Computed values

HoRh (space group Pm-3m), on the r2SCAN structure
functional: RPA
E_f: -0.9 eV/atom
lab value: formation enthalpy = -174 kJ/mol (298 K, high temperature calorimetry)

CeIn3 (space group Pm-3m)
functional: optB88-vdW
a: 4.713 angstrom
lab value: a = 4.687 Å

NaCl-type GdN
functional: LAK
spin contribution to the Gd magnetic moment: 6.97 μ_B
lab value: GdN (Fm-3m): ordered moment = 7 μB (film, 79.4 nm, for Gd, SQUID saturation magnetisation)

Bi2MnTe4 (space group R-3m)
functional: r2SCAN+rVV10
bulk modulus B0: 32 GPa

Au3Ba4Ge20 (space group Pm-3n)
functional: optB88-vdW
a: 10.923 angstrom
lab value: a = 10.799 Å (diffraction)

spherocobaltite (CCoO3)
functional: r2SCAN+U
E_f: -1.5 eV/atom
lab value: formation enthalpy = -722.7 kJ/mol (powder, 298 K, tabulated standard enthalpy of formation)

Fe2B2O5 (space group P-1)
functional: r2SCAN+U
spin contribution to the Fe magnetic moment: 3.43 μ_B

SrSn2Se4 (space group Fdd2)
functional: vdW-DF-cx
remark: it relaxed far from the starting structure
E_f: -0.8 eV/atom

Li2ZnGe (space group F-43m)
functional: vdW-DF-cx
a: 6.113 angstrom
lab value: a = 6.114 Å (cubic, single crystal, 173 K, single-crystal X-ray diffraction)

pyrite-type NiS2 (space group Pa-3), on the r2SCAN structure
functional: G0W0@r2SCAN+U
calculated energy band gap: 2.4 eV
lab value: band gap = 0.3 eV (cubic pyrite, 300 K, optical studies)

In2Na2S6Si (space group Cc), on the r2SCAN structure
functional: G0W0 and the Bethe-Salpeter equation, for the lowest exciton, which may be dark or indirect
calculated opt. band gap: 3.80 eV
lab value: band gap = 3.27 eV (monoclinic)

α-Fe2O3 (space group R-3c)
functional: PBE+U
E_f: -1.7 eV/atom
lab value: formation enthalpy = -824.2 kJ/mol, or -1.708 eV/atom (haematite, 298.15 K)

GdIn3 (space group Pm-3m)
functional: DFT (PBE)
spin contribution to the Gd magnetic moment: 7.04 μ_B

orthorhombic Br3CsPb
functional: HSE06+D3
bulk modulus B0: 19 GPa
lab value: bulk modulus = 15.5 GPa

KFeO2 (space group Pbca)
functional: r2SCAN+D3
remark: in its own antiferromagnetic order
magnetization M: 0.0 μB per atom

L12 CoPt3
functional: PBE0
bulk modulus B0: 225 GPa